Calculated properties

Compound, Symmetry, Method, Cell volume per atom [A^3/atom], experiment
tetragonal Cu1 Hg3 Se4, "I4̄2m, no. 121", DFT-r2SCAN, 26.8, -
rhombohedral Co1 F6 Sr1, "R3̄m, no. 166", r2SCAN+U, 12.2, -
tetragonal ordered CdTe₀.₅Se₀.₅, "P4̄m2, no. 115", r2SCAN+rVV10, 31.4, -
orthorhombic La3 Ni2 Si3, "Cmcm, no. 63", DFT-r2SCAN, 21.1, -
tetragonal Eu1 K1 Na1 Nb1 O5, "P4/nmm, no. 129", DFT-r2SCAN, 14.7, -
Ta2Te, P4/nmm, r2SCAN+rVV10, 21.5, -
orthorhombic O15 Pb5 Ti3 Zr2, "Pmm2, no. 25", DFT-r2SCAN, 13.7, -
orthorhombic Cd2 Hg1 S3, "Fdd2, no. 43", r2SCANh, 25.5, -
Cs6KPt, C2/c, DFT-r2SCAN, 90.7, -
HgIn₂S₄ thiospinel, -, DFT-r2SCAN, 23.4, volume 22.57 Å³/atom (diffraction)
monoclinic Bi2 Mg1 Mn1 O6, "P2₁/c, no. 14", DFT-r2SCAN, 11.6, -
tetragonal Ir1 O4 Sr2, "I4/mmm, no. 139", DFT-r2SCAN, 13.8, Ir1 O4 Sr2 (I41/acd): volume 13.89 Å³/atom (diffraction)
orthorhombic Ag2 Mg5, "Ibam, no. 72", DFT-r2SCAN, 20.2, -
tetragonal As1 Nd5 Te4, "I4/mmm, no. 139", r2SCAN+rVV10, 30.8, -
orthorhombic Ca3 O7 Sn2, "Cmc2₁, no. 36", r2SCANh, 12.9, -
Cu2ZnGeSe2S2, Pmn21, r2SCAN+rVV10, 19.9, -
α-P₄S₅, -, r2SCAN+rVV10, 23.8, P4S5 (P21/m): volume 23.20 Å³/atom (diffraction)
Ag2CdSiTe2Se2, C2, DFT-r2SCAN, 28.5, -
hexagonal Mn6 Sn6 Tm1, "P6/mmm, no. 191", DFT-r2SCAN, 19.1, -
Hf2Al4C5, R-3m, DFT-r2SCAN, 11.8, -
MgSc2S3, Immm, DFT-r2SCAN, 17.7, -
orthorhombic Ge3 Ru2 Tm3, "Cmcm, no. 63", DFT-r2SCAN, 19.3, -
cubic Fe2 Sc1, "Fd3̄m, no. 227", DFT-r2SCAN, 14.5, volume 14.53 Å³/atom (diffraction)
rhombohedral ordered InTe₀.₅Se₀.₅, "R3m, no. 160", HSEsol, 32.3, -
MnP-type PdGe, "Pnma, no. 62", r2SCAN+rVV10, 15.9, volume 15.75 Å³/atom (diffraction)
orthorhombic Al6 Fe5 Mn1, "Cmmm, no. 65", DFT-r2SCAN, 13.0, -
tetragonal Ni1 O6 Rh1 Te1, "P4₂nm, no. 102", r2SCAN+U, 10.7, -
orthorhombic Fe3 O20 P6, "C222₁, no. 20", r2SCAN+U, 14.2, -
orthorhombic Cs1 Dy1 Te3 Zn1, "Cmcm, no. 63", DFT-r2SCAN, 36.8, "volume 35.46 Å³/atom (153 K, diffraction)"
tetragonal B3 Fe5, "I4/mcm, no. 140", DFT-r2SCAN, 9.0, -
orthorhombic Ag2 O3 Si1, "P2₁2₁2₁, no. 19", DFT-PBEsol, 13.2, volume 13.35 Å³/atom (diffraction)
triclinic K5 Na3 Nb5 O24 W3, "P1, no. 1", DFT-r2SCAN, 12.3, -